1. ordered Hf0.5Zr0.5NCl [R3m], neutral V_N (next to 1 Hf and 3 Zr), 24-atom cell: PBE+D3(BJ) average outward displacement of the defect's nearest neighbors 0.016 Å, maximum atomic displacement in the host lattice 0.115 Å
2. Ti3SnO8 [R-3]: rigid-ion Morse (force field) volume per atom 10 Å³ per atom
3. ordered In0.5Al1.5O3 [R3], neutral V_O (4-fold site), 40-atom cell, from the pure elements: PBE defect formation energy 4.5 eV
4. D022 TiAl3 [I4/mmm], (100) surface, 3.8 Å film: PBEsol E_surf 1.9 J m-2
5. PtNiSi2 [Pmc21], (010) surface, 5.9 Å film: PBE (remark: doubtful) density of states at the Fermi level 0.880 states/eV per atom
6. HfSnTe3S [Pm], sheet, 1 layer: LDA+SOC calculated bandgap 0.0 eV
7. ordered KTa0.5Nb0.5O3 [Pmm2], Zr_Ta, 1 in 4: SevenNet-0 (machine-learned potential) energy of substitution 0.5 eV
8. AuCuO4F2 [C2], isolated sheet, 1 layer: r²SCAN+D3(BJ) ionization energy 7.3 eV
9. Janus SnSSe, isolated sheet, 1 layer: r²SCAN+D3(BJ) (remark: doubtful) ionization energy 6.6 eV
10. copper monoxide (CuO) [P42/mmc]: PBE volume per atom 11 Å³ per atom [measured: CuO (C2/c): volume 10.13 Å³/atom (diffraction)]
11. LiNbO3-type manganese metastannate, Bi_Sn, 1 in 8: HSE06 total magnetic moment per cell 1 μB, highest spin moment of any atom 4.142 μB
12. KAlF4 [I-4m2], (100) surface, 14.6 Å film: LDA ionization energy 9.2 eV
13. alpha-disodium disulfide [P-62m], (10-10) surface, 4.4 Å film: PBEsol mean nearest-neighbour distance 2.418 Å, distance between the top and bottom atomic planes of the slab 2.399 Å, smallest interatomic separation 2.139 Å
14. Hf6CN5 [C2/m], (100) surface, 13.5 Å film: PET-OMat-S (machine-learned potential) E_surf 1.0 J m-2
15. Ga2SbBi [I-42d], (110) surface, 6.7 Å film: PBE E_vac − E_CBM 4.2 eV
16. TiTaAl4 [Amm2], (010) surface, 7.8 Å film: SevenNet-l3i5 (machine-learned potential) E_surf 1.7 J m-2